Computed values

HSE06 on r²SCAN+rVV10 geometries gives vacancy-compensated La-doped Pca2₁ HfO2, La on 6.25% of cation sites and vacancies on 1.56% of O sites (zero pressure, one Hf30La2O63 SQS) (remark: not checked against measurements) a calculated band gap (counting any defect levels) of 5.05 eV. r2SCAN meta-GGA predicts that Si-substituted HfO2 (monoclinic, P21/c) with a Si cation fraction of 6.25% (in-plane lattice fixed to the polar phase's (111) plane at +3% biaxial strain, most stable orientation of this phase, one Hf30Si2O64 special quasirandom structure) (remark: not checked against measurements) has a calculated band gap (counting any defect levels) of 4.55 eV. HSE06 on r²SCAN+rVV10 geometries gives vacancy-compensated Ca-doped Pca2₁ HfO2, Ca on 3.12% of cation sites and vacancies on 1.56% of O sites (uniform switching with polar-spacer interchange, (001) film, ε_biax = +1%, one quasirandom Hf31CaO63 cell) a calculated band gap (at the transition state) of 5.19 eV. DD-PBE0 on r²SCAN+rVV10 geometries predicts that rutile-type TiO2 with 2 substitutional Al on the Ti sublattice and 1 vacancy on the O sublattice per 16-formula-unit cell (lowest arrangement found, stress-free, space group Fmm2) (remark: not checked against measurements) has a calculated band gap of 3.30 eV. HSE06 on r²SCAN+rVV10 geometries predicts that w-Al0.67Sc0.33N:Ga with Ga at 25% of cation sites (zero pressure, one Al20Sc16Ga12N48 SQS) (remark: this method missed its lab check) has a calculated band gap (counting any defect levels) of 4.49 eV. HSE06 hybrid DFT predicts that a tetragonal (P42/nmc) HfO2 supercell with 6.25 Al atoms per 100 cation sites and 1.56 compensating vacancies per 100 O sites, with the dopants filling consecutive cation planes stacked along [001] of the polar phase (variable-cell relaxation to zero stress, Hf30Al2O63 supercell) (remark: not checked against measurements; the tetragonal cell is distorted, and is tetragonal only on average) has a calculated band gap (counting any defect levels) of 5.99 eV. r²SCAN+rVV10 predicts that perovskite-structured SrTiO3 (coherent (001) epilayer on SrVO3 substrate, SG I4cm) (remark: not checked against measurements) has a calculated band gap of 2.56 eV. DFT (PBEsol) predicts that wurtzite GaN with La on 16.7% of the cation sites (stress-free, one quasi-random Ga40La8N48 cell) (remark: the same calculation in HSE06 missed its lab check) has a calculated band gap (counting any defect levels) of 1.24 eV. HSE06 on r²SCAN+rVV10 geometries predicts that monoclinic (P21/c) ZrO2 with Ga on 6.25% of the cation sites and compensating vacancies on 1.56% of the O sites (clamped to the polar phase's (001) plane at -1% biaxial strain, in its own lowest orientation, one quasi-random Zr30Ga2O63 cell) (remark: not checked against measurements) has a calculated band gap (counting any defect levels) of 5.23 eV. HSE06 on r²SCAN+rVV10 geometries gives w-AlN:Ga with Ga at 8.33% of cation sites (stress-free, one Al44Ga4N48 SQS, homogeneous ferroelectric reversal along the path through the layered-hexagonal nonpolar reference) a calculated band gap (at the transition state) of 4.48 eV. HSE06 on r²SCAN+rVV10 geometries predicts that 8.33 cation% La-doped layered hexagonal AlN (buckling suppressed, dopants filling complete columns parallel to c) (variable-cell relaxation to zero stress, Al44La4N48 supercell) (remark: this method missed its lab check) has a calculated band gap (counting any defect levels) of 3.26 eV. HSE06 on r²SCAN+rVV10 geometries gives antipolar orthorhombic (Pbca) HfO2 with Sr on 3.12% of the cation sites and compensating vacancies on 1.56% of the O sites (clamped to the polar phase's (001) plane at +1% biaxial strain, in its own lowest orientation, one quasi-random Hf31SrO63 cell) (remark: not checked against measurements) a calculated band gap (counting any defect levels) of 5.88 eV. HSE06 on r²SCAN+rVV10 geometries predicts that Al0.67Sc0.33N (wurtzite), Ti content 12.5% of cation sites, compensating cation vacancies 4.17% of cation sites (fully relaxed, one Al24Sc16Ti6N48 SQS, lowest unconstrained polarization switching pathway found for 48 f.u.) (remark: the saddle is unconfirmed) has a calculated band gap (at the transition state) of 2.37 eV. DD-PBE0 on r²SCAN+rVV10 geometries predicts that perovskite-structured BaZrO3 (pseudomorphic (001) layer, equibiaxial strain -1%, crystal symmetry I4/mcm) (remark: not checked against measurements) has a calculated band gap of 5.12 eV. HSE06 on r²SCAN+rVV10 geometries gives Gd,Ta-codoped polar orthorhombic ZrO2 (Pca2₁) with 3.12% Gd and 3.12% Ta on the cation sites (zero pressure, one Zr30GdTaO64 SQS) (remark: not checked against measurements; 4f levels left out) a calculated band gap (counting any defect levels) of 5.25 eV. HSE06 on r²SCAN+rVV10 geometries gives Al-doped rocksalt Ga0.75Sc0.25N with 25% of the cation sites substituted (zero pressure, one Ga24Sc12Al12N48 SQS) (remark: this method missed its lab check) a calculated band gap (counting any defect levels) of 3.19 eV. HSE06 on r²SCAN+rVV10 geometries gives antipolar Pbca-ZrO2 with 12.5% of the host cations replaced by chromium and 3.12% of the oxygen sites left vacant to compensate (zero pressure, one Zr28Cr4O62 SQS) (remark: not checked against measurements) a calculated band gap (counting any defect levels) of 4.22 eV. DFT (PBEsol) predicts that Pca2_1 ZrO2:(La,Ce) with 12.5% La and 6.25% Ce on the cation sublattice and 3.12% charge-compensating V_O on the O sublattice (zero pressure, one Zr26La4Ce2O62 SQS) (remark: not checked against measurements; the polar phase is strongly distorted) has a calculated band gap (counting any defect levels) of 1.77 eV. r2SCAN meta-GGA predicts that Sb-doped rocksalt GaN with 8.33% of the cation sites substituted (zero pressure, one Ga44Sb4N48 SQS) (remark: the same calculation in HSE06 missed its lab check; a structure has almost no gap, so the k-mesh may be too coarse) has a calculated band gap (counting any defect levels) of 0.03 eV. DFT-LDA gives a rutile TiO2 supercell (8 formula units) with 1 Be and 2 Sb substituting for Ti atoms (energetically preferred among sampled configurations, mechanically free, P1 structure) (remark: not checked against measurements; the rutile cell is partly reconstructed) a calculated band gap of 1.89 eV. DFT (PBEsol) predicts that Lu-doped rocksalt Al0.75Sc0.25N with 12.5% of the cation sites substituted (zero pressure, one Al30Sc12Lu6N48 SQS) (remark: the same calculation in HSE06 missed its lab check) has a calculated band gap (counting any defect levels) of 0.77 eV. HSE06 on r²SCAN+rVV10 geometries predicts that rhombohedral HfPbO3 (R3c, #161) has a calculated band gap of 4.04 eV. When HfPbO3 (perovskite, Pbam) is measured, the band gap is 3.4 eV (optical measurement). HSE06 hybrid DFT gives vacancy-compensated Nd-doped Pca2₁ ZrO2, Nd on 6.25% of cation sites and vacancies on 1.56% of O sites (zero pressure, one Zr30Nd2O63 SQS) (remark: not checked against measurements; 4f levels left out) a calculated band gap (counting any defect levels) of 4.89 eV. HSE06 on r²SCAN+rVV10 geometries gives polar orthorhombic (Pca21) Hf0.5Zr0.5O2 with Si on 6.25% of the cation sites (all stresses relaxed to zero, one SQS model Hf15Zr15Si2O64, homogeneous (not domain-wall) switching with polar and spacer layers swapped) (remark: another path to the same state is lower) a calculated band gap (at the transition state) of 6.04 eV. DFT-LDA predicts that Hf0.75Zr0.25O2, polar orthorhombic Pca21 structure, O sublattice 1.56% vacant with no charge compensation (zero pressure, one Hf24Zr8O63 SQS) (remark: not checked against measurements) has a calculated band gap (counting any defect levels) of 1.42 eV. r²SCAN+rVV10 gives vacancy-compensated Y-doped Pca2₁ HfO2, Y on 6.25% of cation sites and vacancies on 1.56% of O sites ((111) film, +2% epitaxial strain, one Hf30Y2O63 SQS supercell) (remark: not checked against measurements) a calculated band gap (counting any defect levels) of 3.91 eV. HSE06 hybrid DFT predicts that wurtzite Al0.75Sc0.25N with Zr on 12.5% of the cation sites and compensating vacancies on 4.17% of the cation sites (stress-free, one quasi-random Al28Sc12Zr6N48 cell) (remark: this method missed its lab check) has a calculated band gap (counting any defect levels) of 3.63 eV. DD-PBE0 on r²SCAN+rVV10 geometries gives perovskite SrTiO3 with 1 Ba for Sr in 4 formula units ((110) film at -2% biaxial strain, space group Pmm2) (remark: not checked against measurements; for one orientation of the dopants; its symmetry isn't settled) a calculated band gap of 3.36 eV. DFT (PBEsol) predicts that GaN (wurtzite), Ca content 8.33% and Si content 8.33% of cation sites (zero pressure, one Ga40Ca4Si4N48 SQS) (remark: the same calculation in HSE06 missed its lab check) has a calculated band gap (counting any defect levels) of 1.56 eV. r2SCAN meta-GGA predicts that vacancy-compensated La-doped Pca2₁ ZrO2, La on 6.25% of cation sites and vacancies on 1.56% of O sites ((111) film, -1% epitaxial strain, one Zr30La2O63 SQS supercell) (remark: not checked against measurements) has a calculated band gap (counting any defect levels) of 3.89 eV. HSE06 on r²SCAN+rVV10 geometries gives vacancy-compensated Bi-doped Pca2₁ HfO2, Bi on 6.25% of cation sites and vacancies on 1.56% of O sites (zero pressure, one Hf30Bi2O63 SQS) (remark: not checked against measurements) a calculated band gap (counting any defect levels) of 3.69 eV. DFT (PBEsol) gives O-deficient, La-doped monoclinic ZrO2 (P21/c), 18.8% of cation sites holding La and 4.69% of O sites empty for charge neutrality (zero pressure, one Zr26La6O61 SQS) (remark: not checked against measurements) a calculated band gap (counting any defect levels) of 3.70 eV.